Simulation summary

crystal; symmetry; functional; remark; theoretical E_gap [eV]; measured
InCuTeS; Cc, monoclinic; HSE06; -; 1.1; -
Zn2Cd2Te3Se; C2, monoclinic; r2SCAN+rVV10; -; 1.3; -
BaMn(AsO4)2; C2/m; r2SCAN+U; -; 2.3; -
AlBO3; Cc; HSE06; -; 6.7; -
HfZrO4; P21; HSE06; -; 5.7; -
WSiO5; C2/c, monoclinic; HSE06; -; 3.9; -
PX-phase TiPbO3; -; DD-r2SCANH with spin-orbit coupling; -; 4.1; -
TlBi3O4Cl2; Amm2; HSE06; -; 2.4; -
orthorhombic Mo3Al2O12; -; an optimally tuned hybrid with spin-orbit coupling; -; 6.5; -
AgHgAsS3; Cc; HSE06; -; 2.1; band gap 1.9 eV (powder)
CuMoTi2; Fm-3m, cubic; r2SCAN; -; 0.0; -
NdCsTe2; R-3m, rhombohedral; r2SCAN+rVV10; 4f levels left out; 1.5; -